First-principles data

formula  symmetry  experiment  method  incompressibility [GPa]
YB6  Pm-3m, No. 221  bulk modulus = 165.9 GPa (cubic CaB6-type, 300 K, synchrotron X-ray diffraction in diamond anvil cell)  LDA  187
half-Heusler YPdBi  F-43m, No. 216  -  PET-OMat-S (machine-learned potential)  73
BaAl2ZrO6  P4/mmm  -  MACE-MPA-0 (machine-learned potential)  175
ordered Hf0.5Zr0.5GeO4  I-4m2, No. 119  -  SevenNet-l3i5 (machine-learned potential)  197
zinc-blende GaAs  F-43m  bulk modulus = 74.8 GPa  r2SCAN  74
YW6P4Cl4  P-1, No. 2  -  PET-MAD-S 1.6 (machine-learned potential)  58
SiSn  F-43m  -  WC  62
MnFe2Pt9  P4/mmm, No. 123  -  PET-OMat-S (machine-learned potential)  198
Al3PAsSb  P3m1, No. 156  -  PBEsol  68
Ti3Ga  I4/mmm, No. 139  -  PET-OMat-S (machine-learned potential)  113
Pb3Si2C  I-4m2, No. 119  -  SevenNet-l3i5 (machine-learned potential)  62
fluorite-type NbH2  -  -  PBE  180